Q: What does HSE06@PBE give for cubic RbCdF3 [Pm-3m] (+1.5% shear strain between [001] and [110])?
A: The calculated direct band gap is 6.913 eV.

Task: estimate the Stillinger-Weber (force field) result for zincblende HgSe [F$\bar{4}$3m, #216] ((001) biaxial strain, ε = -1.2%).
Answer: E(ε) − E(0) 1.606 meV/atom and average in-plane stress (σ$_{xx}$ + σ$_{yy}$)/2 (tensile > 0) -0.767 GPa

Task: estimate the SevenNet-l3i5 (machine-learned potential) result for Ge$_4$STe$_3$ [Pm, #6].
Answer: bulk modulus B$_0$ 26 GPa

Q: What does GGA-PBEsol give for TiSr$_2$N$_2$Br$_2$ [I4/mmm, #139] (uniaxial strain ∥ [001]: -1.6%)?
A: The volume is 19.3 Å^3/atom.

Task: estimate the GGA-PBE result for TiZrSr$_2$O$_6$ [I4/m, #87] (remark: doubtful).
Answer: electron effective mass m* 0.79 m_e

Q: What does GGA-PBE give for NbV2WSi8 [Pmmm] (at 4 GPa)?
A: The electronic DOS in a window of about ±0.4 eV centered on the Fermi energy is 0.336 states/eV per atom.

Q: What does LDA give for FePt [P-6m2]?
A: The electronic DOS in a window of about ±0.2 eV centered on the Fermi energy is 0.773 states/eV per atom, the Fermi-surface average of v$_F$ is 4.058 10⁵ m/s, the spin polarisation in the vicinity of the Fermi level is -46.12 % and the maximum spin magnetic moment on a single atom is 2.810 μB.
When FePt (CuAuI type, P4/mmm) is measured, the ordered moment is 2.8 μB (for Fe, 300 K, ordered, moment parallel to c, neutron diffraction).

Q: What does GGA-PBE give for AlSn$_2$ [I4/mmm, #139]?
A: The electronic DOS in a window of about ±0.2 eV centered on the Fermi energy is 0.573 states/eV per atom.

Q: What does PBE+U give for V$_4$Mn$_2$O$_{13}$ [Fmmm, #69]?
A: The unit-cell parameter a is 3.707 Å, the lattice parameter b is 11.72 Å and the lattice parameter c is 23.31 Å.

Q: What does PET-OMat-S+D3(BJ) (machine-learned potential) give for In$_4$Te$_2$SeS [P3m1, #156] ((0001) biaxial strain, ε = -3%)?
A: The lowest Γ-point phonon frequency excluding acoustic modes (imaginary reported as negative) is 16.74 cm⁻¹.

Q: What does PBE+U give for AgCuCrF6 [P42nm]?
A: The maximum spin magnetic moment on a single atom is 2.940 μB.

Task: estimate the LDA result for Sn$_2$CdPb$_3$S$_6$ [Cmmm, #65] (remark: doubtful: it includes the strain energy of another functional's geometry).
Answer: formation energy -0.55 eV atom⁻¹

Q: What does GGA-PBEsol give for Al$_3$Ga$_4$N$_4$Sb$_3$ [Cm, #8]?
A: The electronic DOS in a window of about ±0.4 eV centered on the Fermi energy is 0.175 states/eV per atom.

Task: estimate the revPBE result for HgCd$_2$BeS$_4$ [Pm, #6] (remark: doubtful; without LO-TO splitting).
Answer: top zone-centre optical mode 570 cm⁻¹

Q: What does LDA give for AlGaBN$_3$ [P3m1, #156]?
A: The formation energy is -1.08 eV atom⁻¹.

Q: What does r²SCAN give for Heusler SnMnNi$_2$ [Fm$\bar{3}$m, #225]?
A: The calculated bandgap is 0.00 eV.

Q: What does r²SCAN give for BaCaNb2O6 [P4/mmm] (+2.25% uniaxial strain along [100])?
A: The volume is 13.4 Å^3/atom.

Q: What does rev-vdW-DF2 give for CdGePCl [P3m1, #156]?
A: The density is 4.718 g/cc, the mean nearest-neighbour distance is 2.640 Å, the unit-cell parameter a is 3.232 Å, the lattice parameter c is 19.57 Å and the mean distance d$_{avg}$ of the 3 nearest atoms from the Ge site is 2.621 Å.

Q: What does GGA-PBE give for PdReAs [P31m, #157] (keeping the MnPdAs lattice)?
A: The mean nearest-neighbour distance is 2.502 Å and the mean distance d$_{avg}$ of the 11 nearest atoms from the Re site is 2.865 Å.

Task: estimate the GGA-PBEsol result for Nb$_2$ScKO$_6$ [Amm2, #38] (keeping the KScTi$_2$O$_6$ lattice).
Answer: electronic DOS in a window of about ±0.2 eV centered on the Fermi energy 0.311 states/eV per atom

Task: estimate the GW (G₀W₀@PBE) result for 1T-HfS$_2$ [P$\bar{3}$m1, #164] (uniaxial strain ∥ [11$\bar{2}$0]: +2%).
Answer: calculated bandgap 1.83 eV
When unstrained HfS2 (P-3m1) is measured, the band gap is 1.96 eV (indirect).

Q: What does HSE give for TiO$_2$ [P3$_2$21, #154] ((11$\bar{2}$0) biaxial strain, ε = +2.4%)?
A: The calculated bandgap is 4.96 eV.
Experiment gives unstrained TiO2 (anatase, I41/amd) a band gap of 3.2 eV (bulk value).

Q: What does GGA-PBEsol give for HgCdS$_2$ [Cm, #8] (uniaxial strain ∥ [100]: -0.5%)?
A: The E(ε) − E(0) is 0.115 meV/atom and the uniaxial stress (tension positive) is -0.237 GPa.

Q: What does GGA-PBE give for Ti$_2$PbBaO$_6$ [Fm$\bar{3}$m, #225]?
A: The calculated bandgap is 1.82 eV.

Task: estimate the PBE+U result for Mg2Cd3Co3O8 [Pm] (remark: not the ground state).
Answer: electronic DOS in a window of about ±0.4 eV centered on the Fermi energy 0.050 states/eV per atom, spin polarisation in the vicinity of the Fermi level -23.68 % and maximum spin magnetic moment on a single atom 2.580 μB

Q: What does PBE0 give for InCu$_2$ScO$_4$ [C2/m, #12] ((010) biaxial strain, ε = +2%)?
A: The calculated direct band gap is 3.333 eV.

Q: What does MACE-MPA-0 (machine-learned potential) give for B2 TlBr?
A: The volume is 34.1 Å^3/atom.
In experiments on TlBr (Pm-3m), the volume is 31.52 Å³/atom (diffraction).

Task: estimate the GGA-PBE result for HgSrPCl [Pmm2, #25].
Answer: calculated direct band gap 0.820 eV

Task: estimate the GGA-PBE result for InSc$_2$B$_2$N$_5$ [R$\bar{3}$m, #166].
Answer: hole effective mass (harmonic mean over directions) 0.606 m_e

Q: What does GFN1-xTB (tight binding) give for MoSSe [P$\bar{6}$m2, #187] (at a pressure of 2 GPa) (remark: doubtful: it relaxed to a cell whose proportions differ from the given one's by over 8%)?
A: The volume is 18.3 Å^3/atom.

Task: estimate the GGA-PBEsol result for a two-dimensional structure of WS$_2$.
Answer: ionisation energy 5.76 eV

Task: estimate the GGA-PBE result for Ge3C [C2/m] (remark: doubtful: it includes the strain energy of another functional's geometry).
Answer: formation energy 0.51 eV atom⁻¹